ordered GeS0.5Se0.5 (space group P2_1/m) was studied in HSE06@PBE, where its calculated lowest direct band-gap energy E_dir equals 1.614 eV. Experimentally, GeS0.5Se0.5 (alloy, Pnma) has a smallest direct gap of 1.38 eV (polarised absorption and photoreflectance).

A neutral vacancy on the Sn sublattice (V_Sn) in NiAs-type PtSn (Sn-rich case, periodic cell with 32 atoms) was studied in BLYP (remark: doubtful: it includes the strain energy of another functional's geometry), where its formation energy equals 1.07 eV.

Within LDA, the (11-20) surface of SnSi5 (space group P3m1) (8.0 Å film, hydrogen-capped) is found to have an ionization energy of 4.76 eV.

ordered Mg0.5Zn0.5Al2S4 (space group F-43m) was studied in PBE, where its effective mass of electrons equals 0.42 m₀.

Within PBEsol, a neutral vacancy on the N sublattice (V_N) in germanium(IV) nitride (space group I-43d) (N-rich case, periodic cell with 28 atoms) is found to have a formation energy of 2.73 eV.

Within PBE, PdPTe (space group Cm) is found to have a calculated energy band gap of 0.00 eV.

Al3InGa4O12 (space group P-3m1) was studied in PBEsol (remark: doubtful: it includes the strain energy of another functional's geometry), where its ΔH_mix relative to InGaO3 (P63/mmc) and AlGaO3 (P63/mmc) equals 17.05 meV per atom.

Within r²SCAN+rVV10, ordered Ta0.5Nb0.5C (space group R-3m) is found to have a density of states N(E) averaged over approximately EF ± 0.4 eV of 0.319 states/eV per atom.

A neutral vacancy on the N sublattice (V_N) (next to 6 Ti) in HfTi2N3 (space group P-3m1) (24-atom simulation cell, with respect to the elemental phases) was studied in PBEsol, where its formation energy equals 3.06 eV.

Within PBEsol, GdTh2Fe9 (space group R3m) is found to have a density of states N(E) averaged over approximately EF ± 0.4 eV of 1.192 states/eV per atom, a near-EF spin polarization of -33.33 %, a maximum local spin moment of 6.713 μB and a ΔH_mix relative to ThFe3 (R-3m) and GdFe3 (R-3m) of -5.685 meV per atom.

Within BLYP, a neutral vacancy on the Sc sublattice (V_Sc) in ordered Sc0.5In0.5N (space group R-3m) (32-atom supercell) (remark: doubtful) is found to have a total magnetic moment per cell of 0.283 μB and a maximum local spin moment of 0.052 μB.

Within PBEsol+U, manganese pyrovanadate (space group C2/m) is found to have a magnetic moment per atom of 0.91 μB per atom.

osmium diselenide (space group Pa-3) was studied in r²SCAN (remark: doubtful), where its density of states N(E) averaged over approximately EF ± 0.4 eV equals 0.063 states/eV per atom.

Within HSE06, the neutral Cu interstitial (Cu_i) in Sr6GaN5 (space group P6_3/mcm) (24-atom supercell) (remark: doubtful: the moment doesn't fit the electron count, so bands are partly filled on this k-mesh) is found to have a calculated largest eigenvalue gap in the neighborhood of the Fermi level of 1.209 eV, a calculated electronic gap between occupied and empty levels of 0.000 eV, a total magnetic moment per cell of 0.500 μB and a maximum local spin moment of 0.154 μB.

Within optB86b-vdW, Bi substituting for Zn in LaZnPO (space group P4/nmm) (under -2.4% of biaxial strain in the (001) plane (on the ordered crystal's own axes), 1 in 8) (remark: doubtful: it includes the strain energy of another functional's geometry) is found to have a substitutional energy of 3.92 eV.

A neutral Te vacancy (site 1 of 6) in a sheet of Bi3SbTe6 (20-atom cell) was studied in PBE, where its calculated largest eigenvalue gap in the neighborhood of the Fermi level equals 0.539 eV and its calculated electronic gap between occupied and empty levels equals 0.539 eV.

Within r²SCAN, the Cu2HfP2 (10-11) surface (space group P-3m1) (slab thickness = 8.6 Å) is found to have a workfunction of 5.35 eV.

MnSiN2 (space group Pna21) was studied in PBE0, where its calculated largest eigenvalue gap in the neighborhood of the Fermi level equals 4.615 eV, its calculated electronic gap between occupied and empty levels equals 4.615 eV and its maximum local spin moment equals 3.982 μB. Experimentally, it has a band gap of 3.5 eV (powder, diffuse reflectance).

Within rev-vdW-DF2, Hf2ZrSTe5 (space group Cm) is found to have an E_form of -0.98 eV per atom.

A neutral vacancy on the Sn sublattice (V_Sn) (site 2 of 2) in HfSn3O8 (space group C222) (36-atom supercell) was studied in PBEsol, where its calculated largest eigenvalue gap in the neighborhood of the Fermi level equals 2.158 eV and its calculated electronic gap between occupied and empty levels equals 0.000 eV.

In2GaAsSb2 (space group P3m1) was studied in PBE, where its unit-cell parameter a equals 4.480 Å, its c lattice constant equals 10.98 Å, its crystal density equals 5.376 g cm⁻³, its mean nearest-neighbour distance equals 2.675 Å and its shortest interatomic distance d_min equals 2.502 Å.

hexagonal indium(III) nitride was studied in PBEsol, where its E_form equals -0.01 eV per atom. Experimentally, it has a formation enthalpy of -4.8 kcal/mol, or -0.104 eV/atom (298 K).

ferruccite (sodium fluoroborate) (space group Cmcm) was studied in CHGNet 0.3.0+D3(BJ) (machine-learned potential), where its average volume per atom equals 11.8 Å^3/atom. In the lab, NaBF4 (Cmcm) shows a volume of 12.11 Å³/atom (diffraction).

the HfZrCN (11-20) surface (space group R3m) (slab thickness = 8.1 Å) was studied in PBEsol, where its workfunction equals 3.25 eV.

Within PBEsol, a neutral vacancy on the F sublattice (V_F) (7-fold site) in CaHfO2F2 (space group R3m) (24-atom simulation cell, with respect to the elemental phases) is found to have a formation energy of 6.48 eV.

Within PBEsol, a (001) thin film of MgHg2 (film thickness ~14 Å, plane indexed on the ordered lattice) is found to have a unit-cell parameter a of 3.302 Å, a length of lattice vector b of 11.37 Å, a mean nearest-neighbour distance of 2.914 Å and an out-of-plane distance between the outermost atoms of 12.11 Å.

Within PBE+D3, a N atom occupying an O lattice site (N_O) in B4 zinc(II) oxide (5.56% N-doped) (remark: doubtful) is found to have a total magnetic moment per cell of 0.918 μB.

Within LDA, an As atom occupying a Ge lattice site (As_Ge) (site 4 of 6) in Ge6Si (space group C2/m) (1 out of 36) (remark: doubtful: it includes the strain energy of another functional's geometry) is found to have a substitutional energy of 0.51 eV.

Within HSE06@PBE, a neutral Ga-on-In antisite (Ga_In) in ordered In0.5Ga0.5S (space group R3m) (28-atom supercell) is found to have a calculated largest eigenvalue gap in the neighborhood of the Fermi level of 1.756 eV and a calculated electronic gap between occupied and empty levels of 1.756 eV.

Within PBE, a neutral Ba vacancy in BaSrHfTiO6 (space group F-43m) (40-atom cell) is found to have a mean outward NN displacement Δr around the defect of 0.062 Å and a greatest distance moved by any host atom of 0.064 Å.

Within PBE+D3(BJ), a sheet of ZrSn2PtSe8 (space group P2/m) (2 layers) is found to have an ionization energy of 5.70 eV.

Within PBE, the YInN2 (110) surface (space group P4/mmm) (slab thickness = 9.6 Å) is found to have a surface energy γ of 0.78 J m⁻².